rev-vdW-DF2 predicts that ordered BaSe0.5S0.5 [P4/mmm, tetragonal] ((001) biaxial strain, ε = +3.6%) has a cell volume per atom of 37 A^3/atom.
rev-vdW-DF2 predicts that GeBiSb3Te7 [P3m1] has a cell volume per atom of 32 A^3/atom.
PET-OMat-S (machine-learned potential) gives Ga2Al4NAs5 [P3m1] (remark: without LO-TO splitting) a highest phonon wavenumber at q = 0 (without LO–TO splitting) of 693 cm^-1.
PET-MAD-S 1.6 (machine-learned potential) gives a 2D sheet of boron nitride (BN) (+2% equibiaxial in-plane strain) a strain energy per atom of 20.39 meV per atom and a mean normal membrane stress (tension positive) of 5.764 N/m.
HSE06@PBE predicts that epsilon-GaTe [P-6m2] has a computed lowest direct bandgap of 1.032 eV. Experimentally, GaTe (P63/mmc) has a smallest direct gap of 1.45 eV (film, optical transmission).
PBE+D3(BJ) gives CsRbBr2 [P4/mmm] an electron effective mass of 0.33 m_0.
DFT (PBE) predicts that VWC [P3m1] has a density ρ of 11.57 g/cm^3, a mean nearest-neighbor separation of 2.065 Å, a lattice parameter a of 2.986 Å, a c-axis length of 4.589 Å and an average V-site bond length (3 nearest neighbors) of 2.038 Å.
r2SCAN meta-GGA predicts that NaAgClBr [R3m, rhombohedral] has a ΔH_f of -1.3 eV/atom.
DFT (PBEsol) predicts that TaLiS2 [P6_3/mmc, hexagonal] has a ΔH_f of -1.1 eV/atom.
DFT-LDA predicts that Sn4SSe3 [Imma] has a ΔH_f of -0.5 eV/atom.
PET-OMAD-S (machine-learned potential) gives β-cesium chloride ((001) biaxial strain, ε = -1%) a cell volume per atom of 40 A^3/atom. When unstrained CsCl (Fm-3m) is measured, the volume is 43.24 Å³/atom (diffraction).
DFT (PBEsol) gives a 2D sheet of ordered PbS0.5Se0.5 (+2% equibiaxial in-plane strain) a strain energy per atom of 7.035 meV per atom and a mean normal membrane stress (tension positive) of 1.226 N/m.
PET-OMat-S+D3(BJ) (machine-learned potential) predicts that beta-germanium nitride [P6_3/m, hexagonal] (ε = -2.25% along [1-100], all other strain components zero) has a strain energy per atom of 5.750 meV per atom and a stress along the uniaxial loading direction (positive for tension) of -6.546 GPa.
DFT (PBEsol) gives cadmium germanium nitride (CdGeN2) [R3m, rhombohedral] a density of states within about 0.2 eV of the Fermi energy of 0.116 states/eV per atom.
r2SCAN meta-GGA predicts that TaWMo2S8 [P3m1] (remark: doubtful) has a density of states within about 0.4 eV of the Fermi energy of 0.166 states/eV per atom.
MACE-MPA-0 (machine-learned potential) gives Li4Cu4PAs3 [Amm2] a frequency of the lowest Γ-point optical mode (negative values denote imaginary frequencies) of 75.12 cm^-1.